Within GGA-PBE, Cu2Cd3Sn3O8 in C2 is found to have a calculated widest gap near the Fermi level of 0.412 eV and a calculated gap between filled and empty levels of 0.412 eV.
Within GGA-PBEsol, a neutral Sb vacancy defect (Vac_{Sb}) in trigonal Sr₂SbCl in P3m1, trigonal (36 atoms per supercell) is found to have a calculated widest gap near the Fermi level of 0.348 eV and a calculated gap between filled and empty levels of 0.174 eV.
Within GFN1-xTB (tight binding), Al substituting for Sn (Al_{Sn}) in trigonal SnSi₅C₆ in P3m1, trigonal (1 in every 4 substituted) is found to have a calculated widest gap near the Fermi level of 1.903 eV and a calculated gap between filled and empty levels of 0.000 eV.
trigonal SnSSe in P3m1, trigonal was studied in GGA-PBE, where its calculated widest gap near the Fermi level equals 0.520 eV and its calculated gap between filled and empty levels equals 0.520 eV. When SnSSe (alloy, P-3m1) is measured, the band gap is 1.59 eV (nanostructure, diffuse reflectance).
Within HSE06, orthorhombic RbAuSe in Cmcm, orthorhombic (at a (001) biaxial strain of +1.5%) is found to have a calculated widest gap near the Fermi level of 2.663 eV and a calculated gap between filled and empty levels of 2.663 eV.
monoclinic GeSi₂ in C2/m, monoclinic was studied in HSE06@PBE, where its calculated widest gap near the Fermi level equals 1.225 eV and its calculated gap between filled and empty levels equals 1.225 eV.
Within PBEsol0, V substituting for Hf in HfSnO4 in I41/amd (1 in 4) (remark: doubtful) is found to have a calculated widest gap near the Fermi level of 3.530 eV.
A neutral O vacancy (next to 1 Ga and 3 In) in InGaZnO4 in R3m (28-atom cell) was studied in WC (remark: doubtful), where its calculated widest gap near the Fermi level equals 0.470 eV. When undoped InGaZnO4 (R-3m) is measured, the band gap is 3.5 eV (single crystal).
Within HSE06@PBE, a neutral Se vacancy defect (Vac_{Se}) (site 1 of 3) in monoclinic As₂Se₃ (arsenic(III) selenide) in C2/m, monoclinic (30 atoms per supercell) is found to have a calculated widest gap near the Fermi level of 1.277 eV and a calculated gap between filled and empty levels of 1.277 eV. Experimentally, undoped As2Se3 (amorphous) has an optical gap of 1.76 eV (298 K, Tauc gap).
Within HSEsol, a neutral Sb vacancy defect (Vac_{Sb}) in a sheet of SnBiSbTe₄ (28 atoms per supercell) is found to have a calculated widest gap near the Fermi level of 0.741 eV and a calculated gap between filled and empty levels of 0.000 eV.
rhombohedral aluminium carbide was studied in RPBE, where its calculated widest gap near the Fermi level equals 1.304 eV and its calculated gap between filled and empty levels equals 1.304 eV. In experiments on Al4C3 (R-3m), the band gap is 2.3 eV (single crystal, optical absorption).
Within PBEsol+D3(BJ), Br substituting for Se (Br_{Se}) (site 1 of 2) in trigonal ordered In₀.₂₅Ga₀.₇₅Se₀.₅S₀.₅ in P3m1, trigonal (dopant: Br, 12.5%) (remark: doubtful: the moment doesn't fit the electron count, so bands are partly filled on this k-mesh) is found to have a calculated widest gap near the Fermi level of 0.447 eV and a calculated gap between filled and empty levels of 0.000 eV.
In substituting for Ti (In_{Ti}) in rutile titania in P4₂/mnm, tetragonal (1 in every 8 substituted) was studied in GGA-PBEsol, where its calculated widest gap near the Fermi level equals 2.000 eV and its calculated gap between filled and empty levels equals 0.000 eV. When undoped TiO2 (rutile, P42/mnm) is measured, the band gap is 3.0 eV.
BaTiO3 in Amm2 (under +2.4% of biaxial strain in the (001) plane) was studied in r²SCAN, where its calculated widest gap near the Fermi level equals 2.490 eV and its calculated gap between filled and empty levels equals 2.490 eV. Measurements on unstrained BaTiO3 (perovskite, P4mm) find a band gap of 3.3 eV (approximate).
Within LDA, neutral Al on the As site (Al_{As}) in zinc blende aluminium arsenide (32 atoms per supercell) (remark: doubtful: the moment doesn't fit the electron count, so bands are partly filled on this k-mesh) is found to have a calculated widest gap near the Fermi level of 0.547 eV and a calculated gap between filled and empty levels of 0.000 eV. Experiment gives undoped AlAs (zinc blende, F-43m) a band gap of 2.15 eV (300 K, indirect).
Within HSE06@PBE, Zr substituting for Al (Zr_{Al}) (4-fold site) in theta-aluminium oxide (1 in every 12 substituted) is found to have a calculated widest gap near the Fermi level of 4.607 eV, a calculated gap between filled and empty levels of 1.662 eV, a net spin moment of the cell of 1 μB and a largest spin moment on one atom of 0.504 μB. When undoped Al2O3 (θ, C2/m) is measured, the band gap is 7.4 eV.
Within HSE06@PBE, Si substituting for Sn in inverse spinel Zn2SnO4 in Imma (1 in 4) is found to have a calculated widest gap near the Fermi level of 2.813 eV and a calculated gap between filled and empty levels of 2.813 eV.
C substituting for N (C_{N}) (site 6 of 6) in trigonal YGa₄AlN₆ in P3m1, trigonal (dopant: C, 16.7%) was studied in GGA-PBE (remark: doubtful), where its calculated widest gap near the Fermi level equals 0.571 eV.
Ni substituting for Li (Ni_{Li}) (4-fold site) in rhombohedral Li₄NI in R3̄m, rhombohedral (dopant: Ni, 6.25%) was studied in HSE06 (remark: doubtful), where its calculated widest gap near the Fermi level equals 1.493 eV.
Neutral Se on the S site (Se_{S}) in hexagonal MoSSe in P6̄m2, hexagonal (24 atoms per supercell) was studied in HSEsol, where its calculated widest gap near the Fermi level equals 1.176 eV and its calculated gap between filled and empty levels equals 1.176 eV. Measurements on MoSSe (Janus 1H monolayer, P3m1) find an optical gap of 1.75 eV (monolayer, 77 K, photoluminescence).
Within HSE06@PBE, F substituting for O (F_{O}) (site 1 of 2) in tetragonal Rb₃NbO₈ in I4̄2m, tetragonal (1 in every 16 substituted) is found to have a calculated widest gap near the Fermi level of 3.087 eV, a calculated gap between filled and empty levels of 1.916 eV, a net spin moment of the cell of 1 μB and a largest spin moment on one atom of 0.210 μB.
A neutral S-on-Se antisite in HfSSe in P2/m (24-atom cell) was studied in PBE+D3(BJ), where its calculated widest gap near the Fermi level equals 0.473 eV and its calculated gap between filled and empty levels equals 0.473 eV.
I substituting for Cl (I_{Cl}) in rock salt silver(I) chloride in Fm3̄m, cubic (1 in every 16 substituted) was studied in HSE06@PBE, where its calculated widest gap near the Fermi level equals 2.142 eV and its calculated gap between filled and empty levels equals 2.142 eV. Measurements on undoped AgCl (Fm-3m) find a band gap of 3.25 eV.
Within SCAN, rhombohedral La₂PbSnO₆ in R3̄, rhombohedral is found to have a calculated widest gap near the Fermi level of 2.862 eV and a calculated gap between filled and empty levels of 2.862 eV.